Computed values

| compound | symmetry | system | lab value | theory | result |
|---|---|---|---|---|---|
| zinc(II) selenide | No. 186 | P63mc configuration 1 prior to optimization | ZnSe (cubic, F-43m): density 5.26 g/cm³ | r2SCAN meta-GGA | a-axis length 4.005 Å; lattice parameter c 32.74 Å; crystallographic density Dx 5.272 g/cm^3; avg. NN distance rNN 2.453 Å; minimum distance from Zn to any other atom 2.452 Å |
| CuGa2PS2 | No. 119 | ε_[001] = +4.5%, uniaxial | - | HSE06 hybrid DFT | a-axis length 3.738 Å; lattice parameter c 16.99 Å; crystallographic density Dx 4.170 g/cm^3; avg. NN distance rNN 2.337 Å; smallest first-neighbour distance of sulfur 2.329 Å; first-shell S bond distance (max.) 2.355 Å |
| triiron nitride | No. 182 | moments aligned in the same direction | Fe3N (P6322): a = 4.698, c = 4.379 Å, density 7.353 g/cm³ (X-ray density) | DFT (PBEsol) | a-axis length 4.578 Å; lattice parameter c 4.264 Å; crystallographic density Dx 7.789 g/cm^3; avg. NN distance rNN 1.877 Å |
| PdAu | No. 166 | (11-20) plane strained biaxially by +1.5% | - | r2SCAN meta-GGA | a-axis length 2.877 Å; lattice parameter c 14.01 Å; crystallographic density Dx 15.29 g/cm^3; avg. NN distance rNN 2.812 Å; smallest first-neighbour distance of gold 2.812 Å; first-shell Au bond distance (max.) 2.877 Å |
| Co7In | No. 225 | pressurized to 7.5 GPa | - | DFT (PBEsol) | a-axis length 7.079 Å; crystallographic density Dx 9.876 g/cm^3; avg. NN distance rNN 2.503 Å; smallest first-neighbour distance of indium 2.503 Å; first-shell In bond distance (max.) 2.503 Å; (V − V0)/V0 -3.442 % |
| CaAg6Ge2 | No. 123 | (001) plane strained biaxially by +1% | - | r2SCAN meta-GGA | a-axis length 4.395 Å; lattice parameter c 8.966 Å; crystallographic density Dx 7.981 g/cm^3; avg. NN distance rNN 2.710 Å; smallest first-neighbour distance of silver 2.621 Å; first-shell Ag bond distance (max.) 3.275 Å |
| Ge3Sn3Si2 | No. 8 | (001) plane strained biaxially by +1% | - | HSE06 hybrid DFT | a-axis length 8.478 Å; cell length b 8.487 Å; lattice parameter c 7.249 Å; crystallographic density Dx 4.939 g/cm^3; avg. NN distance rNN 2.488 Å; smallest first-neighbour distance of silicon 2.386 Å |
| Hf3TiC2S2 | No. 164 | (0001) plane strained biaxially by +2.4% | - | r2SCAN meta-GGA | a-axis length 3.417 Å; lattice parameter c 23.29 Å; crystallographic density Dx 9.470 g/cm^3; avg. NN distance rNN 2.371 Å; smallest first-neighbour distance of titanium 2.231 Å; first-shell Ti bond distance (max.) 2.231 Å |